Computed values

Within DFT-r2SCAN, LuSeCl (No. 59) is found to have a volume of 28 A^3/atom.

Th3Bi4 (No. 220) was studied in DFT-HSE06, where its calculated electronic band gap equals 0.3 eV.

Within DFT-HSE06, perovskite TbVO3 (No. 62) (remark: 4f moments left out) is found to have a maximum on-site magnetic moment of 1.50 μB, a saturation magnetisation μ_0M_s of 0.00 T and an energy change from FM to the most stable non-FM ordering of -2 meV per magnetic atom. In the lab, it shows an ordered moment of 7.89 μB (single crystal, for Tb, 9.5 K, single-crystal neutron diffraction).

Within DFT-HSE06, Sr2BN2I (No. 166) is found to have a calculated smallest direct band-gap energy Eg,dir of 4.10 eV.

Within r2SCAN+D4, YCuCl4 (No. 7) is found to have a mass density of 3.28 g/cm^3 and a ΔE vs. competing phases of 76 meV/atom.

Within DFT-r2SCAN, NiZnGe (No. 127) is found to have a bulk modulus of 131 GPa.

Within DFT-r2SCAN, Sr2NI (No. 166) is found to have a calculated smallest direct band-gap energy Eg,dir of 2.27 eV.

elpasolite Rb2NaAlF6 (No. 225) was studied in G0W0@r2SCAN, where its lowest direct Eg^QP (G0W0 from r2SCAN) equals 12.18 eV and its offset of the smallest direct gap above the band gap in G0W0 starting from r2SCAN equals 0.00 eV.

Within r2SCAN+U, Na3Ni4O8 (No. 10) (remark: the magnetic order is undecided) is found to have a maximum on-site magnetic moment of 0.99 μB, a saturation magnetisation μ_0M_s of 0.08 T, an unsigned degree of spin polarisation at EF of 99 % and an energy change from FM to the most stable non-FM ordering of -3 meV per magnetic atom.

Within BEEF-vdW, MnSbO2(OH) (No. 9) is found to have a magnetic moment per atom of 0.0 μB/atom.

Within r2SCAN+rVV10, IrSeI (No. 216) is found to have a mass density of 8.26 g/cm^3, a ΔE vs. competing phases of 46 meV/atom and an atomisation energy per atom of 4.17 eV per atom.

LiScZrO4 (No. 62) was studied in DFT-r2SCAN, where its E_f equals -3.4 eV per atom.

Within DFT-r2SCAN, TaON (Pnma) is found to have a calculated electronic band gap of 0.4 eV. Experiment gives TaON (P21/c) a band gap of 2.5 eV.

Within rev-vdW-DF2, AcHCl2 (No. 194) is found to have a calculated offset of the lowest direct gap above the band gap Eg in a free-standing single layer of 0.35 eV, a monolayer ionization potential of 7.49 eV, a vacuum level difference across the freestanding monolayer of 0.00 eV, a calculated Eg(monolayer) − Eg(bulk) of 0.39 eV and an areal magnetization of an isolated monolayer of 0 μB per nm².

RbMgTaO4 (No. 11) was studied in DFT-HSE06, where its calculated smallest direct band-gap energy Eg,dir equals 4.93 eV, its mass density equals 5.39 g/cm^3 and its ΔE vs. competing phases equals 63 meV/atom.

Sr2CuTeO6 (I4/m) was studied in r2SCAN+rVV10, where its mass density equals 6.19 g/cm^3, its ΔE vs. competing phases equals -21 meV/atom and its atomisation energy per atom equals 4.86 eV per atom.

Within DFT-r2SCAN, Re2SiN3 (No. 164) is found to have a mass density of 11.51 g/cm^3, a ΔE vs. competing phases of 235 meV/atom, an atomisation energy per atom of 6.00 eV per atom and a DOS at the Fermi level of 0.66 per eV per atom.

Within DFT-PBE, LiCuO (No. 139) is found to have a mass density of 4.10 g/cm^3 and an atomisation energy per atom of 3.95 eV per atom.

ordered AgTe0.625Se0.375 (No. 1) was studied in DFT-PBE, where its volume equals 26 A^3/atom.

Within DFT-r2SCAN, Ca2FeO4 (No. 64) is found to have an E_f of -2.6 eV per atom.

LaBiS3 (No. 62) was studied in DFT-PBE, where its calculated smallest direct band-gap energy Eg,dir equals 1.57 eV.

Ti2Tc (No. 123) was studied in DFT-r2SCAN, where its volume equals 16 A^3/atom.

Within DFT-r2SCAN, LaCuS2 (P21/c) is found to have a mass density of 5.33 g/cm^3 and an atomisation energy per atom of 5.13 eV per atom. As measured, it has a density of 5.29 g/cm³ (monoclinic, single crystal, directly measured density).

Within r2SCANh, NaInSe2 (No. 122) is found to have a magnetic moment per atom of 0.0 μB/atom.